Computed values

When Sr (Fm-3m) is measured, the volume is 56.32 Å³/atom (diffraction).
Task: estimate the LDA result for hcp strontium (space group P6_3/mmc).
Answer: V/N 46.2 Å3/atom

Q: What does r2SCAN give for a neutral Si vacancy (VSi) (site 1 of 4) in Sn2Si4C5Ge (space group P3m1) (36-atom simulation cell, with respect to the elemental phases) (remark: doubtful)?
A: The E_form is -0.97 eV.

Task: estimate the PBEsol result for the (100) surface plane of BaPbSn2O6 (space group I-42m) (film thickness 11.7 Å).
Answer: calculated direct band gap 1.029 eV

Q: What does r2SCAN give for a neutral O vacancy (VO) (site 1 of 2) in silica (space group P6_322) (O-rich limit, 36-atom supercell) (remark: doubtful: it includes the strain energy of another functional's geometry)?
A: The E_form is 5.73 eV.

Q: What does LDA give for Sn incorporated on the In sublattice (SnIn) (site 4 of 5) in In5GaP3As3 (space group P3m1) (1 of 20 replaced)?
A: The cell length a is 4.146 Å, the c-axis length is 20.28 Å, the avg. dopant–NN distance (4 neighbors) is 2.561 Å and the ΔV_atom/V_atom is 0.425 %.

Q: What does PBEsol give for a neutral Sn vacancy (VSn) (site 5 of 9) in ordered Sn0.9Si0.1 (space group Cm) (30-atom supercell)?
A: The average outward breathing displacement of the defect's nearest neighbours is -0.636 Å and the max. displacement of host atoms is 0.720 Å.

Q: What does PBE give for Y2AlInN4 (space group Pmm2)?
A: The effective mass of electrons is 0.48 m0.

Task: estimate the r²SCAN+D3(BJ) result for Na2HF (space group P4/mmm).
Answer: bulk modulus B 40 GPa

Task: estimate the LDA result for Ta incorporated on the Hf sublattice (TaHf) (site 1 of 2) in Hf3Si3P8 (space group Imm2) (1 of 6 replaced).
Answer: substitutional energy 0.85 eV

Task: estimate the AM05 result for the (100) surface of In4GaPAs4 (space group I-4m2) (6.3 Å film).
Answer: surface energy per unit area 0.59 J m-2

Task: estimate the PBE result for the (010) surface plane of PdTeSe (space group P2_1/c) (film thickness 6.4 Å).
Answer: calculated bandgap 0.00 eV

Task: estimate the SevenNet-l3i5 (machine-learned potential) result for WMoS3Se (space group Pm) (remark: doubtful: it includes the strain energy of another functional's geometry).
Answer: E_f -0.77 eV atom⁻¹